Task: estimate the MACE-MPA-0 (machine-learned potential) result for α-molybdenum monoboride ((100) plane strained biaxially by -0.8%).
Answer: average volume per atom 10 Å^3/atom
Experiment gives unstrained MoB (I41/amd) a volume of 10.23 Å³/atom (diffraction).

Task: estimate the PBEsol result for Co₃GaIn₂Sc₆ in Cmmm.
Answer: K0 95 GPa

Q: What does PET-MAD-S 1.6 (machine-learned potential) give for Pt₂W in I4/mmm?
A: The minimum optical phonon frequency ω_min at the Γ point (imaginary modes negative) is 104.4 cm⁻¹.

Task: estimate the HISS result for AuBaO₂ in P6₃/mmc (shear strain of +3.38% between the [0001] and [112̄0] directions) (remark: doubtful: the run may have ended in a false, metastable or unconverged electronic or spin state; without LO-TO splitting).
Answer: highest Γ-point phonon frequency 766 cm⁻¹

Task: estimate the PBEsol result for In3Al3P5Sb in Cm.
Answer: minimum optical phonon frequency ω_min at the Γ point (imaginary modes negative) 46.44 cm⁻¹

Q: What does BEEF-vdW give for IrNiSn₄ in R3̄m?
A: The theoretical energy gap is 0.0 eV.

Q: What does HSE06 give for AlIrMnPt in F4̄3m (remark: without LO-TO splitting)?
A: The highest Γ-point phonon frequency is 286 cm⁻¹.

Q: What does rVV10 give for copper(I) cyanide in R3m?
A: The theoretical direct band gap is 2.479 eV.